First-principles data

tantalum monoarsenide (TaAs) (I41md), Pb incorporated on the Ta sublattice, substituted fraction x = 1/18 by r²SCAN -> unit-cell parameter a 3.473 Å, unit-cell parameter c 11.78 Å, ⟨d⟩ from the doped site to its 6 NNs 2.793 Å, relative change in volume per atom 2.342 %
Ir2LaMg4 (P42/mnm) by r²SCAN -> unit-cell parameter a 8.360 Å, unit-cell parameter c 4.066 Å, calculated density 7.253 g/cm^3, nearest-neighbor distance averaged over all atoms 2.743 Å, closest atom–atom distance 2.693 Å
CoMo2Ru5 (P4/mmm) by r²SCAN -> unit-cell parameter a 3.801 Å, unit-cell parameter c 7.545 Å, calculated density 11.52 g/cm^3, nearest-neighbor distance averaged over all atoms 2.653 Å, mean Mo–neighbor distance (12 nearest neighbors) 2.681 Å
AlCuGa4 (I4/mcm) by r²SCAN -> unit-cell parameter a 6.267 Å, unit-cell parameter c 10.03 Å
AgS4ScTi (Imma), Ga incorporated on the Ti sublattice, substituted fraction x = 1/4 by r²SCAN -> unit-cell parameter a 7.322 Å, unit cell dimension b 7.536 Å, unit-cell parameter c 10.49 Å, ⟨d⟩ from the doped site to its 6 NNs 2.483 Å, relative change in volume per atom 0.096 %
As9In8Lu (R3m), far configuration by HSE -> unit-cell parameter a 13.02 Å, unit-cell parameter c 21.28 Å, minimum distance between the two lutetium atoms 7.019 Å
Mn2IrN (P-6m2), Zn substituting for Mn, 1 in 18 by r²SCAN (remark: doubtful: the cells may be in different spin or electronic states, so their differences needn't come from the stated change) -> unit-cell parameter a 2.756 Å, unit-cell parameter c 6.812 Å, ⟨d⟩ from the doped site to its 3 NNs 2.270 Å, relative change in volume per atom 11.54 %
Co5Fe3 (P3m1) by GGA-PBEsol -> unit-cell parameter a 2.446 Å, unit-cell parameter c 15.83 Å, calculated density 9.355 g/cm^3, nearest-neighbor distance averaged over all atoms 2.406 Å, closest atom–atom distance 2.341 Å
RuWO5 (Amm2) by r²SCAN -> unit-cell parameter a 3.730 Å, unit cell dimension b 3.907 Å, unit-cell parameter c 12.33 Å
chalcopyrite cadmium germanium diphosphide (I-42d), Au incorporated on the Ge sublattice, substituted fraction x = 1/10 by r²SCAN -> unit-cell parameter a 5.726 Å, unit-cell parameter c 11.00 Å, ⟨d⟩ from the doped site to its 4 NNs 2.397 Å, relative change in volume per atom 0.391 %
In3NiSc4 (P4/mmm), Pb incorporated on the In sublattice (site 1 of 2), substituted fraction x = 1/12 by r²SCAN -> unit-cell parameter a 3.202 Å, unit-cell parameter c 16.20 Å, ⟨d⟩ from the doped site to its 12 NNs 3.188 Å, relative change in volume per atom 0.466 %
AgCuZnGeTe4 (I-4), Cd substituting for Zn, 1 in 5 by r²SCAN -> unit-cell parameter a 6.164 Å, unit-cell parameter c 12.28 Å, ⟨d⟩ from the doped site to its 4 NNs 2.848 Å, relative change in volume per atom 1.062 %
Al3GaInP5 (Imm2) by HSE -> unit-cell parameter a 3.928 Å, unit cell dimension b 3.928 Å, unit-cell parameter c 27.80 Å, calculated density 3.255 g/cm^3, nearest-neighbor distance averaged over all atoms 2.390 Å, closest atom–atom distance 2.370 Å
IrCuZn6 (Pmm2) by r²SCAN -> unit-cell parameter a 4.267 Å, unit cell dimension b 5.296 Å, unit-cell parameter c 4.760 Å
CoGa6Ni2 (P-3m1) by r²SCAN -> unit-cell parameter a 3.998 Å, unit-cell parameter c 9.614 Å
C5Si2Ti2W (R3m), N incorporated on the C sublattice (site 5 of 5), 20% N-doped by r²SCAN -> unit-cell parameter a 3.138 Å, unit-cell parameter c 41.20 Å, ⟨d⟩ from the doped site to its 4 NNs 2.041 Å, relative change in volume per atom -1.961 %
InPd4Y5 (P4/mmm) by r²SCAN -> unit-cell parameter a 3.521 Å, unit-cell parameter c 18.12 Å
rock-salt yttrium monoantimonide (Fm-3m) by GGA-PBEsol (remark: doubtful) -> unit-cell parameter a 6.117 Å; vs lab value: a = 6.163 Å (rock salt, powder XRD refinement)
Pt3SeTe5 (P31m) by r²SCAN -> unit-cell parameter a 6.926 Å, unit-cell parameter c 5.478 Å, calculated density 9.502 g/cm^3, nearest-neighbor distance averaged over all atoms 2.650 Å, closest atom–atom distance 2.595 Å
Co2CuMnN (P2/m), Cd incorporated on the Cu sublattice, substituted fraction x = 1/6 by r²SCAN -> unit-cell parameter a 3.750 Å, unit cell dimension b 3.750 Å, unit-cell parameter c 3.899 Å, ⟨d⟩ from the doped site to its 12 NNs 2.748 Å, relative change in volume per atom 1.440 %
Al4CoCuTi2 (R-3m) by r²SCAN -> unit-cell parameter a 4.332 Å, unit-cell parameter c 20.72 Å
LuNaO2 (I41/amd) by HSE -> unit-cell parameter a 4.539 Å, unit-cell parameter c 10.11 Å, calculated density 7.329 g/cm^3, nearest-neighbor distance averaged over all atoms 2.252 Å, mean O–neighbor distance (5 nearest neighbors) 2.278 Å
hexagonal lanthanum(III) phosphate by r²SCAN -> unit-cell parameter a 7.239 Å, unit-cell parameter c 6.463 Å; vs lab value: a = 7.1, c = 6.48 Å (hexagonal)
AsTe3Y4 (Cmmm) by r²SCAN -> unit-cell parameter a 8.705 Å, unit cell dimension b 12.20 Å, unit-cell parameter c 4.261 Å